{"formula": "Ag2Au5Zr", "sg": "I4/mmm", "xc": "vdW-DF-cx", "calculated band gap [eV]": 0.0}
{"formula": "NiCo5(10-10) surface", "sg": "P-62m", "case": "7.4 Å slab", "xc": "PBEsol", "remark": "doubtful", "spin polarization P close to the Fermi level [%]": -76.18}
{"formula": "AlIn2NP2(100) surface", "sg": "Imm2", "case": "9.4 Å slab", "xc": "r²SCAN", "CBM depth below vacuum [eV]": 4.2}
{"formula": "MnFe2", "sg": "P-3m1", "xc": "r²SCAN", "cell volume per atom [Å³/atom]": 11}
{"formula": "HgS (mercuric sulfide)", "sg": "Pmmn", "case": "(100) facet, 6.3 Å slab", "xc": "r²SCAN", "surface energy [J/m^2]": 0.2}
{"formula": "Ti8C4O3", "sg": "C2/m", "case": "neutral native carbon interstitial, 30-atom host supercell", "xc": "LDA", "density of states within about 0.4 eV of the Fermi energy [states/eV per atom]": 0.370}
{"formula": "wolframite-type magnesium tungsten oxide", "case": "rhenium substitutional on tungsten, 1 of 4 replaced", "xc": "OFR2", "calculated width of the largest electronic gap close to EF [eV]": 2.467, "calculated gap between the highest occupied and lowest unoccupied levels [eV]": 0.274, "expt.": "undoped MgWO4 (wolframite, monoclinic, P2/c): band gap = 4.06 eV"}
{"formula": "Ca2Sr5(010) surface", "sg": "C2/m", "case": "8.7 Å slab", "xc": "r2SCAN+D4", "work function Φ [eV]": 2.6}
{"formula": "Cu2ZnSnSe4 (CZTSe)", "sg": "I-42m", "case": "gallium substitutional on copper, 1 of 10 replaced", "xc": "r2SCAN+SOC", "remark": "doubtful", "energy of substitution [eV]": 0.5}
{"formula": "Ir3PuB2", "sg": "P6/mmm", "xc": "PBEsol", "largest on-site spin moment [Bohr magnetons]": 4.802}
{"formula": "W2Ba3O9", "sg": "R-3c", "xc": "PET-OMAD-S (machine-learned potential)", "cell volume per atom [Å³/atom]": 15, "expt.": "volume = 14.80 Å³/atom (diffraction)"}
{"formula": "Ga5Fe", "sg": "I4/mcm", "case": "platinum substitutional on iron, 1 of 8 replaced", "xc": "r²SCAN", "energy of substitution [eV]": -1.6}
{"formula": "Ta2VSi2", "sg": "P4/mbm", "xc": "LAK", "remark": "doubtful: it includes the strain energy of another functional's geometry", "heat of formation [eV per atom]": -0.6}
{"formula": "AlCu2Ni", "sg": "Cm", "case": "neutral vacant copper site (next to 3 Al and 9 Cu), 36-atom simulation cell, with respect to the elemental phases", "xc": "PET-OMat-S (machine-learned potential)", "formation energy [eV]": 1.1}
{"formula": "V2Se", "sg": "P4/nmm", "case": "iodine substitutional on selenium, 1 of 8 replaced", "xc": "rVV10", "density of states within about 0.4 eV of the Fermi energy [states/eV per atom]": 0.876}
{"formula": "Pb2SSe(100) surface", "sg": "Fmmm", "case": "10.6 Å slab", "xc": "r2SCAN+rVV10", "ionisation energy [eV]": 4.5}
{"formula": "AlCrTi4N2(11-20) surface", "sg": "P-6m2", "case": "5.9 Å slab", "xc": "PET-OMat-S (machine-learned potential)", "surface energy [J/m^2]": 2.0}
{"formula": "Na2Li2IrO4", "sg": "C2/m", "case": "(001) surface, 12.0 Å film", "xc": "HSE06", "remark": "doubtful: a missing or small moment may come from starting with too little spin, or none", "total magnetic moment per atom [μB per atom]": 0.0}
{"formula": "RuPuB4", "sg": "Cmmm", "xc": "HSE06", "remark": "not the ground state", "density of states within about 0.4 eV of the Fermi energy [states/eV per atom]": 0.120, "spin polarization P close to the Fermi level [%]": 25.53, "largest on-site spin moment [Bohr magnetons]": 4.406}
{"formula": "InCo2MnN", "sg": "P2/m", "case": "tin substitutional on indium, 1 of 6 replaced", "xc": "PBEsol", "remark": "not the ground state; doubtful", "energy of substitution [eV]": -0.5}
{"formula": "Al3TiZr4", "sg": "Fmmm", "xc": "PBEsol", "cell volume per atom [Å³/atom]": 19}
{"formula": "MoWTi2S8", "sg": "Imm2", "case": "neutral tungsten-on-titanium antisite defect, 24-atom simulation cell, with respect to the elemental phases", "xc": "PET-OMAD-S (machine-learned potential)", "remark": "doubtful: it includes the strain energy of another functional's geometry", "formation energy [eV]": 1.4}
{"formula": "CaIn3Bi2", "sg": "C2/c", "case": "(100) surface, 10.6 Å film", "xc": "r2SCAN+SOC", "remark": "doubtful", "density of states within about 0.2 eV of the Fermi energy [states/eV per atom]": 0.409}
{"formula": "GdSi (gadolinium monosilicide)", "sg": "Pnma", "case": "(010) facet, 3.8 Å slab", "xc": "HSE06", "CBM depth below vacuum [eV]": 2.9}